Simulation summary

1. monoclinic Ta3LaO9 (C2/m, monoclinic), nitrogen replacing oxygen (site 2 of 7), 1 out of 18: r2SCAN calculated widest band gap in the vicinity of the Fermi level 1.508 eV, calculated energy gap between occupied and unoccupied states 0.815 eV [experimental value: undoped Ta3LaO9 (perovskite): band gap = 3.87 eV]
2. 2H epsilon-gallium selenide, nanosheet, 2L: LDA ionisation energy 5.62 eV [experimental value: GaSe (P-6m2): ionisation energy = 5.4 eV (ultraviolet photoemission in ultrahigh vacuum)]